DFT results

We ran DFT (PBE) on RuS2 [Pnnm] and found that its volume is 15.6 A^3/atom. As measured, RuS2 (Pa-3) has a volume of 14.72 Å³/atom (diffraction).
When a Ga-I(010) slab (15.3 Å thin film) is calculated with DFT (PBEsol), the surface energy γ is 1.05 J m⁻². As measured, Ga (Cmce) has a mean surface energy of 0.77 J/m² (293 K).
We ran DFT (PBEsol) on c-BN and found that its theoretical band gap Eg is 4.28 eV. Experiment gives it a band gap of 6.4 eV (zincblende, 300 K, indirect).
We ran DFT (LDA) on MoSiC2 [R3m] and found that its near-Fermi-level density of states (DOS, window half-width ≈ 0.4 eV) is 0.473 states/eV per atom.
When an ordered Mg0.5Zn0.5O(11-20) slab [R-3m] (9.0 Å thin film) is calculated with HSE06@PBE, the CBM depth below vacuum is 3.33 eV.
When ZnMnSe2 [P-3m1] is calculated with MACE-MPA-0 (machine-learned potential), the c44 is 10.64 GPa, the Poisson's ratio (Voigt–Reuss–Hill average) is 0.393, the longitudinal sound velocity vl (polycrystalline) is 3.849 km/s, the polycrystalline transverse sound velocity is 1.617 km/s and the elastic-constant Debye temperature TD is 201.0 K.
We ran DFT (PBEsol) on the point defect Pt_i⁰ in vacancy-ordered double perovskite PtCs2I6 (36-atom supercell, referenced to the pure elements) (remark: doubtful) and found that its formation energy is 0.46 eV.
When the point defect V_Al⁰ (5-fold site) in Al2O3 [R3m] (35-atom simulation cell) is calculated with DFT (PBEsol), the net magnetic moment of the simulation cell (spin only) is 2.971 Bohr magnetons and the largest atomic spin magnetic moment is 0.389 Bohr magnetons.
We ran PET-OMat-S (machine-learned potential) on InB2Al3N6 [P1] and found that its incompressibility is 170 GPa.
When ordered Sc0.75Al0.125In0.125N [Cm] is calculated with DFT (PBE), the orientationally averaged effective hole mass (harmonic average) is 0.441 m₀.
We ran MACE-MPA-0+D3(BJ) (machine-learned potential) on Li6AsPO8 [Pm] and found that its formation energy is -2.37 eV per atom.
When the (0001) surface of corundum-type In2O3 [R-3c] (7.4 Å film) is calculated with rev-vdW-DF2, the CBM depth below vacuum is 5.34 eV. When In2O3 (Ia-3) is measured, the electron affinity is 4.5 eV.
When the point defect F_O in anti-CdCl2-type Cs2O (doped with 25% fluorine and biaxially strained by +2% in the (0001) plane) is calculated with hybrid DFT (HSE06) (remark: doubtful: the moment doesn't fit the electron count, so bands are partly filled on this k-mesh), the theoretical maximum bandgap in the neighbourhood of the Fermi energy is 1.101 eV, the theoretical E_LUMO − E_HOMO is 0.000 eV, the net magnetic moment of the simulation cell (spin only) is 0.506 Bohr magnetons and the largest atomic spin magnetic moment is 0.005 Bohr magnetons. In the lab, Cs2O (R-3m) shows a band gap of 2.0 eV (n-type).
When the point defect Si_Sn⁰ in GeSiCSn [P6_3mc] (32-atom supercell, referenced to the pure elements) is calculated with PET-MAD-S 1.6 (machine-learned potential), the formation energy is 0.08 eV.
When Sc2GaAl3N6 [C2/m] is calculated with DFT (PBE) (remark: doubtful), the average electron effective mass is 0.48 m₀.
When a sheet of Ni3Cl5Br [Cm] (1 layer) is calculated with vdW-DF2, the net magnetic moment μ is 0.67 μB per atom.
When a neutral Ir interstitial in hcp Ir [P63/mmc] (36-atom cell) is calculated with DFT (PBEsol), the near-Fermi-level density of states (DOS, window half-width ≈ 0.4 eV) is 1.102 states/eV per atom.
We ran hybrid DFT (HSE06) on Mo2WS6 [Cm] and found that its theoretical lowest direct bandgap is 1.458 eV.
When a CoFeO2(110) slab [P4/mmm] (8.5 Å thin film) is calculated with revPBE (remark: not the ground state), the net magnetic moment μ is 1.75 μB per atom.
We ran PBE+D3(BJ) on a neutral C vacancy (site 1 of 2) in SnC [P63mc] (32-atom cell, Sn-rich) (remark: doubtful: it includes the strain energy of another functional's geometry) and found that its formation energy is 1.88 eV.
We ran DFT (PBEsol) on the point defect V_Ti⁰ in ordered Zr0.5Ti0.5C [R-3m] (28-atom supercell, referenced to the pure elements) and found that its formation energy is 9.29 eV.
We ran r2SCAN+D3(BJ) on a freestanding sheet of ordered InTe0.5Se0.5 [Cm] (thickness of 2 layers) and found that its energy of cleavage is 0.24 J m⁻².
We ran RPBE on an ordered Cd0.2Zn0.8S0.2Se0.8(100) slab [Imm2] (6.0 Å thin film) and found that its E_vac − E_VBM is 5.62 eV.
When a freestanding sheet of BiSbSe2Te [C2/m] (number of layers: 1) is calculated with PBE+D3(BJ), the average nearest-neighbour interatomic distance is 2.877 angstrom, the thickness d from the bottommost to the topmost atom is 7.281 angstrom, the cell parameter a is 4.132 angstrom and the cell parameter along the b axis is 7.177 angstrom.